Simulation summary

At the RPBE level, the TiGeO4(100) surface (Cmmm, #65) (thickness t = 6.4 Å) shows a computed VBM–CBM gap of 2.65 eV.
At the PBE level, MgCd3Se2TeS (Pm, #6) shows a computed VBM–CBM gap of 0.72 eV.
At the revPBE level, boron nitride (P-6m2, #187) shows a computed VBM–CBM gap of 4.40 eV. As measured, BN (P-6m2) has an optical gap of 6.04 eV (deep-UV cryogenic micro-photoluminescence of the exciton).
At the LDA level, an atomically thin sheet of MoSSe (P63mc, #186) (3-layer-thick film) shows a computed VBM–CBM gap of 0.16 eV. Measurements on MoSSe (P3m1) find an optical gap of 1.78 eV (film, 1 layer, 0 K, photoluminescence of the neutral exciton).
At the HSE06@PBE level, the ordered Sn0.5Ge0.5O2(100) surface (Cmmm, #65) (thickness t = 6.5 Å) shows a computed VBM–CBM gap of 2.69 eV.
At the vdW-DF-C09 level, the chromium(III) tantalate(100) surface (Cmmm, #65) (thickness t = 6.5 Å) shows a computed VBM–CBM gap of 0.00 eV. When bulk CrTaO4 (alloy, P42/mnm) is measured, the band gap is 2.82 eV (UV-vis diffuse reflectance).
At the MS2 level, CsK3I2Br2 (I4/mmm, #139) shows a computed VBM–CBM gap of 4.43 eV.
At the HSE06@PBE level, the InAl2PAs2(100) surface (Imm2, #44) (thickness t = 4.1 Å) shows a computed VBM–CBM gap of 2.58 eV.
At the r2SCAN+rVV10 level, Ta2WNb2MoC3N3 (Cm, #8) shows a computed VBM–CBM gap of 0.00 eV.
According to HSE06@PBE, a sheet of AsSbSe2Te (R3m) (1 layer) has a computed VBM–CBM gap of 1.28 eV.
According to HSE06, ScGaO3 (R32, #155) has a computed VBM–CBM gap of 5.73 eV.
At the LAK level, wurtzite aluminium arsenide (P63mc, #186) shows a computed VBM–CBM gap of 2.37 eV. In the lab, AlAs (F-43m) shows a band gap of 2.16 eV.
According to HSE06, an atomically thin sheet of BiSb3Se2Te4 has a computed VBM–CBM gap of 1.04 eV.
According to PBE, Pt3NiGe2Si2 (Pm) has a computed VBM–CBM gap of 0.00 eV.
According to PBEsol, the (11-20) surface of Cu2InGaO4 (P-3m1) (6.3 Å film) has a computed VBM–CBM gap of 0.54 eV.
At the rev-vdW-DF2 level, SnGeBi4Te8 (C2/m, #12) shows a computed VBM–CBM gap of 0.40 eV.